Within DFT (PBE), Ga5P4Sb in Imm2 is found to have an a-axis length of 3.992 Å, a cell parameter along the b axis of 19.97 Å, a unit-cell parameter c of 5.634 Å, a density of 4.395 g/cm³ and a mean NN distance of 2.410 Å. Within PBEsol+D3(BJ), diopside (calcium magnesium metasilicate) in C2/c (remark: doubtful: it includes the strain energy of another functional's geometry) is found to have a heat of formation of -3.03 eV/atom. As measured, CaMgSi2O6 (C2/c) has a formation enthalpy of -3206.2 kJ/mol (diopside, 298 K). Within DFT (PBE), MnZnPI in Cm is found to have a cell volume per atom of 26.5 Å^3/atom. rhombohedral BiAlO<sub>3</sub> was studied in DFT (PBEsol), where its cell volume per atom equals 11.0 Å^3/atom. PbSrZrSnO6 in P4/mmm (at 5 GPa) was studied in HSE06@PBE, where its calculated bandgap energy equals 4.01 eV. Within DFT (PBE), ScInAl<sub>2</sub>N<sub>4</sub> in Aem2 is found to have a density of 4.381 g/cm³, a mean NN distance of 1.967 Å, an a-axis length of 6.715 Å, a cell parameter along the b axis of 6.628 Å and a unit-cell parameter c of 9.188 Å. Within DFT (PBE), Sn3SiGe2 in Imm2 (+2% biaxial strain in the (001) plane) is found to have a cell volume per atom of 30.1 Å^3/atom. SnSi<sub>2</sub>O<sub>6</sub> in C2 (biaxial ε<sub>∥</sub> = +0.75%, (001) plane) was studied in PET-OMAD-S (machine-learned potential), where its elastic strain energy equals 0.257 meV atom⁻¹ and its mean biaxial stress (tension positive) equals 0.389 GPa. NaCrSe<sub>2</sub> in R-3m (under uniaxial strain of +0.75% in the [1-100] direction) was studied in DFT (PBEsol), where its highest spin moment of any atom equals 2.798 Bohr magnetons, its elastic strain energy equals 0.259 meV atom⁻¹ and its uniaxial normal stress (compression negative) equals 0.674 GPa. As measured, unstrained NaCrSe2 (R-3m) has an ordered moment of 2.36 μB (for Cr, powder neutron diffraction). Ga2PAs in Cm (+1.5% uniaxial strain along [100]) was studied in rSCAN, where its calculated bandgap energy equals 1.38 eV. Measurements on unstrained GaP0.5As0.5 (alloy, F-43m) find a band gap of 2.05 eV. Within DFT (PBEsol), Cr<sub>5</sub>P<sub>4</sub>I<sub>4</sub> in P3m1 (biaxial ε<sub>∥</sub> = +2%, (0001) plane) is found to have a cell volume per atom of 21.2 Å^3/atom. ordered Si<sub>3.5</sub>Ge<sub>0.5</sub>C<sub>3</sub> in R3m (external pressure of 6 GPa) was studied in rev-vdW-DF2, where its density of states within about 0.4 eV of the Fermi energy equals 0.122 states/eV per atom. Within hybrid DFT (HSE06), silica (SiO<sub>2</sub>) in I4<sub>1</sub>/amd is found to have a calculated direct gap E<sub>g</sub>,dir of 8.928 eV. As measured, SiO2 (P42/mnm) has an optical gap of 8.75 eV (single crystal, 290 K, optical absorption threshold). Within rVV10, CuAl in P-6m2 (remark: without LO-TO splitting) is found to have a maximum zone-center phonon frequency (no LO-TO splitting) of 308 cm⁻¹. Within rVV10, GaB3N2As2 in Pmm2 (at 2 GPa) is found to have a maximum first-shell As–neighbour separation r<sub>max</sub> of 2.150 Å and a volumetric change of -5.167 %. Within DFT (PBE), MnFe2Si in Fm-3m (+2% uniaxial strain along [111], other dimensions held) is found to have a magnetic moment per atom of 0.75 μ_B/atom. Measurements on unstrained MnFe2Si (L2_1, Fm-3m) find a saturation moment per atom of 0.44 μB.